Calculated properties

Crystal & Symmetry & System & Method & Remark & Calculated VBM–CBM gap [eV] & measured \\
\hline
IGZO (InGaZnO$_{4}$) & R3m, No. 160 & uniaxially strained by -1% along [0001] & hybrid DFT (HSE06) & - & 3.1 & unstrained InGaZnO4 (R-3m): band gap 3.27 eV (powder, optical gap) \\
WNbSeTe$_{3}$ & P3m1, No. 156 & - & rVV10 & - & 0.0 & - \\
Zn3S2Te & P3m1 & -0.5% biaxial strain in the (0001) plane & PBEsol0 & - & 1.8 & - \\
Ga$_{4}$NP$_{3}$ & Amm2, No. 38 & - & SCAN+rVV10 & - & 0.0 & - \\
SnSe3 & P4/mmm & - & hybrid DFT (HSE06) & - & 0.0 & - \\
Ni$_{2}$Co & I4/mmm, No. 139 & under biaxial strain of +1% in the (001) plane, other dimensions fixed & PBEsol+DMFT & - & 0.0 & - \\
K2ScF5 & P4/mmm & - & r²SCANh & - & 8.3 & - \\
HgMn$_{3}$S$_{3}$Te & Pmm2, No. 25 & in the unit cell of Mg$_{3}$HgS$_{3}$Te & hybrid DFT (HSE06) & - & 1.1 & - \\
C$_{2}$H$_{3}$AgClN & P2$_{1}$/m, No. 11 & under 1.5 GPa pressure & DD-RSH-CAM & - & 5.9 & - \\
orthorhombic silver aluminate & - & - & evGW@r²SCAN & - & 3.1 & optical gap 2.8 eV (give or take 0.1, at an unstated temperature, by diffuse reflectance, on a powder) \\
In2Si2O7 & C2/m & -1% uniaxial strain along [001] & DD-PBE0 & doubtful: the step to a band edge, which was taken from another method's bands, may not hold here & 6.2 & - \\
LaBaTe$_{2}$ & R$\bar{3}$m, No. 166 & (0001) biaxial strain, ε = -1% & DFT (r2SCAN) & - & 0.0 & - \\